* WZ indium phosphide: PET-OMat-S (machine-learned potential) volume 26.4 Å^3/atom [observed: InP (F-43m): volume 25.41 Å³/atom (diffraction)]
* VCo3N (vanadium cobalt nitride) (space group Pm-3m), +0.5% biaxial strain in the (001) plane: DFT (PBE) net magnetic moment μ 0.96 μ_B/atom
* CuBiF4 (space group Cmmm), at 8 GPa: DFT (PBEsol) (remark: doubtful) a 6.356 Å
* Y6ScInN8 (yttrium scandium indium nitride) (space group C2/m): r2SCAN meta-GGA ΔE_f -1.77 eV atom⁻¹
* L12 Ni3Pd: DFT (PBEsol) net magnetic moment μ 0.60 μ_B/atom [observed: Ni0.75Pd0.25 (alloy, Fm-3m): saturation moment per atom 0.59 μB]
* ZrWSe2S2 (space group P3m1): PET-OMat-S (machine-learned potential) (remark: doubtful: it includes the strain energy of another functional's geometry) ΔE_f -0.89 eV atom⁻¹
* Ge2V2Te5 (space group P3m1): vdW-DF-C09 (remark: doubtful) density of electronic states g(E) within roughly 0.4 eV on either side of the Fermi level 0.668 states/eV per atom, near-E_F spin polarization 82.62 %
* NbSi3C4 (space group P-4m2): GFN1-xTB (tight binding) incompressibility 170 GPa
* TlGaSeTe (space group R3m): r2SCAN+D3(BJ) D_calc 6.596 g/cm3, mean nearest-neighbor separation 2.659 Å, a 4.095 Å, mean Tl-site bond distance (CN = 4) 2.700 Å
* Zr2PbO3 (zirconium lead oxide) (space group P-6m2), at 9 GPa: DFT-LDA density of electronic states g(E) within roughly 0.2 eV on either side of the Fermi level 0.450 states/eV per atom
* Sr3NiV2O9 (strontium nickel vanadium oxide) (space group P-3m1): r2SCAN meta-GGA net magnetic moment μ 0.13 μ_B/atom
* RuNiAl2 (space group P4/mmm), +0.8% uniaxial strain along [001]: PET-OMat-S (machine-learned potential) lowest Γ-point phonon frequency excluding acoustic modes (imaginary reported as negative) 160.2 1/cm
* tungsten trioxide (space group P4/nmm), +0.75% biaxial strain in the (001) plane: PET-OMat-S (machine-learned potential) (remark: doubtful) volume 14.5 Å^3/atom [observed: unstrained WO3 (P4/nmm): volume 13.83 Å³/atom (diffraction)]
* Sr2ZrNbO6 (strontium zirconium niobium oxide) (space group I4/m), -2.4% biaxial strain in the (100) plane: CHGNet 0.3.0 (machine-learned potential) strain energy per atom 9.401 meV atom⁻¹, average in-plane stress (tensile positive) -4.627 GPa
* ordered MnSe0.5Te0.5 (space group P2/m), +1.5% uniaxial strain along [001]: PBEsol+U largest local spin magnetic moment μ_spin 4.549 Bohr magnetons
* ZrTiN2 (space group P4/mmm): DFT (PBEsol) volume 10.7 Å^3/atom
* PbGeO2 (space group Cmc21): r2SCAN meta-GGA calculated band gap 1.88 eV
* YSc3In3N7 (yttrium scandium indium nitride) (space group R3m): DFT (PBEsol) a 3.274 Å, c-axis length 55.27 Å, D_calc 6.469 g/cm3, mean nearest-neighbor separation 2.286 Å
* ordered In0.5Ga0.5Bi (space group R3m): PET-MAD-S 1.6 (machine-learned potential) volume 35.3 Å^3/atom
* ordered Hf0.5Ti0.5O2 (space group Pmc21), +1.5% biaxial strain in the (100) plane: AM05 m_e* 1.38 m_0
* wurtzite ZnO (space group P63mc), at 20 GPa: DFT (PBE) volume 11.0 Å^3/atom [observed: ZnO (P63mc) at ambient pressure: volume 11.90 Å³/atom (298 K, diffraction)]
* BiSbSe2Te (space group R3m): PET-MAD-S 1.6+D3(BJ) (machine-learned potential) stiffness matrix element C44 21.76 GPa, ν (Hill average) 0.262
* ordered In0.5Ga0.5Se (space group R3m): PBE+D3(BJ) volume 26.6 Å^3/atom
* ordered AlAs0.8Sb0.2 (space group R3m): DFT (PBE) volume 24.8 Å^3/atom
* HfAgGe (space group I4/mmm): DFT (PBEsol) volume 17.6 Å^3/atom
* ordered W0.5Mo0.5O3 (space group Amm2), +3.6% shear strain between [100] and [010]: PET-OMAD-S (machine-learned potential) strain energy per atom 3.384 meV atom⁻¹, σ_shear 2.130 GPa
* CuPt-ordered GaAlAs2 (space group R3m): DFT (PBE) transverse sound velocity v_t of the polycrystalline aggregate 3.049 km s⁻¹, Debye temperature from elastic constants 350.7 K
* ZrNbS2Te2 (space group P-6m2): rVV10 (remark: without LO-TO splitting) ω_max(Γ) 350 1/cm
* HfZrTi2O8 (hafnium zirconium titanium oxide) (space group Pmm2), +3.6% uniaxial strain along [001]: MACE-MPA-0+D3(BJ) (machine-learned potential) strain energy per atom 6.324 meV atom⁻¹, tension-positive uniaxial stress 4.384 GPa
* Ta2NbC3 (tantalum niobium carbide) (space group C2/m): SevenNet-l3i5 (machine-learned potential) (remark: without LO-TO splitting) ω_max(Γ) 645 1/cm
* In2KCSb (space group P4mm), +1.5% biaxial strain in the (001) plane: r2SCAN meta-GGA volume 28.5 Å^3/atom
* SnPtSe4 (tin platinum selenide), 2D slab: DFT-LDA electron affinity (EA) 4.82 eV